Calculated properties

Within HSE06+D3(BJ), As1 Bi1 Cl2 Te2 [Cm, no. 8] is found to have an atomic volume of 28.5 Å³ per atom.

Within PET-MAD-S 1.6 (machine-learned potential), Bi1 C2 Pb3 Y8 [Amm2, no. 38] (ε<sub>biax</sub> = +1.6% in the (001) plane) is found to have an atomic volume of 27.2 Å³ per atom.

Within DFT (PBEsol), Al1 C2 Pb1 Sc4 [P-6m2, no. 187] is found to have an atomic volume of 17.8 Å³ per atom.

τ-MnAl [P4/mmm, no. 123] was studied in MACE-MPA-0 (machine-learned potential) (remark: doubtful: it relaxed to a cell whose proportions differ from the given one's by over 8%), where its atomic volume equals 13.3 Å³ per atom.

Within HISS, TiIrGe [Pnma] is found to have an atomic volume of 14.9 Å³ per atom.

Co1 Fe1 Ga1 V1 [F-43m, no. 216] was studied in DFT (r2SCAN) (remark: doubtful), where its atomic volume equals 11.6 Å³ per atom.

Al1 Co2 Ta1 [Fm-3m, no. 225] was studied in OFR2, where its atomic volume equals 12.8 Å³ per atom.

Within DFT (r2SCAN), hcp Ni (ε<sub>biax</sub> = -1% in the (10-10) plane) is found to have an atomic volume of 10.4 Å³ per atom. As measured, unstrained Ni (Fm-3m) has a volume of 10.94 Å³/atom (293 K, diffraction).

Au1 Bi1 Cs2 [Cmcm, no. 63] (ε<sub>biax</sub> = +1.5% in the (001) plane) was studied in DFT (r2SCAN), where its atomic volume equals 45.4 Å³ per atom.

Within PET-OMat-S (machine-learned potential), Al2 As3 In4 Sb3 [P-4m2, no. 115] is found to have an atomic volume of 30.8 Å³ per atom.

B3 Re1 [R-3m, no. 166] was studied in SevenNet-0 (machine-learned potential) (remark: doubtful: it relaxed to a cell whose proportions differ from the given one's by over 8%), where its atomic volume equals 9.8 Å³ per atom.

Within N12-SX, Li1 O6 Pb2 Sc1 [R3, no. 146] is found to have an atomic volume of 12.5 Å³ per atom.

Within MEAM (force field), Co1 Pt2 [I4/mmm, no. 139] (ε<sub>biax</sub> = +2% in the (001) plane) is found to have an atomic volume of 14.2 Å³ per atom.

Within DFT (r2SCAN), Au1 Na3 Te2 [I4<sub>1</sub>32, no. 214] (+2.4% [111] uniaxial strain) is found to have an atomic volume of 30.6 Å³ per atom.

Within DFT (LDA), C1 Se2 [Cmce, no. 64] is found to have an atomic volume of 24.2 Å³ per atom.

rock-salt YSe [Fm-3m, no. 225] (+1.6% [001] uniaxial strain) was studied in DFT (PBEsol), where its atomic volume equals 23.3 Å³ per atom. Experiment gives unstrained YSe (Fm-3m) a volume of 23.76 Å³/atom (diffraction).

Within r2SCAN+D3(BJ), LuCl3 [Pmmn] is found to have an atomic volume of 26.5 Å³ per atom.

Within r2SCAN+SOC, Rh1 Ti2 [I4/mmm, no. 139] (under an applied pressure of 2.5 GPa) is found to have an atomic volume of 15.0 Å³ per atom.

Within DFT (PBEsol), Cu2CdSnSe4 [Fmm2] is found to have an atomic volume of 24.1 Å³ per atom. Experimentally, Cu2CdSnSe4 (I-42m) has a volume of 24.26 Å³/atom (diffraction).

Within PET-OMat-S (machine-learned potential), NbFe2Au8 [C2/m] is found to have an atomic volume of 17.0 Å³ per atom.

Within hybrid DFT (HSE06), Ba2PdNiSb2 [P-6m2] (+2.4% biaxial strain in the (0001) plane) is found to have an atomic volume of 29.9 Å³ per atom.

Within SevenNet-l3i5 (machine-learned potential), CaLaPd2As2 [P-3m1] (-0.75% biaxial strain in the (0001) plane) is found to have an atomic volume of 22.0 Å³ per atom.

Sr5N2Se2 [C2/m] (at 4 GPa) was studied in DFT (r2SCAN), where its atomic volume equals 24.6 Å³ per atom.

CuBiS2 [R-3m] was studied in DFT (PBEsol), where its atomic volume equals 19.1 Å³ per atom. In experiments on CuBiS2 (Pnma), the volume is 21.81 Å³/atom (diffraction).

Al2 Co1 Cr1 Pt2 Ti2 [Pmmm, no. 47] (+0.75% [100] uniaxial strain) was studied in DFT (PBEsol), where its atomic volume equals 13.6 Å³ per atom.

N2 Sc3 Sn1 [P6<sub>3</sub>/mmc, no. 194] was studied in DFT (LDA), where its atomic volume equals 14.3 Å³ per atom.

Within HSE12s+SOC, Ta<sub>2</sub>AlC MAX phase is found to have an atomic volume of 14.2 Å³ per atom.

Hf3NbCN2 [Imm2] was studied in PET-OMat-S (machine-learned potential), where its atomic volume equals 13.3 Å³ per atom.

Within DFT (PBEsol), CdAl2O4 [Imma] (+4.5% biaxial strain in the (001) plane) is found to have an atomic volume of 11.1 Å³ per atom.

Within DFT (r2SCAN), Fr2PtF5 [P4/mmm] is found to have an atomic volume of 23.4 Å³ per atom.

Pt4 Ti3 [I4/mmm, no. 139] was studied in DFT (PBEsol), where its atomic volume equals 15.6 Å³ per atom.

O5 Ru1 W1 [Amm2, no. 38] (ε<sub>biax</sub> = +1.5% in the (100) plane) was studied in DFT (PBEsol), where its atomic volume equals 13.2 Å³ per atom.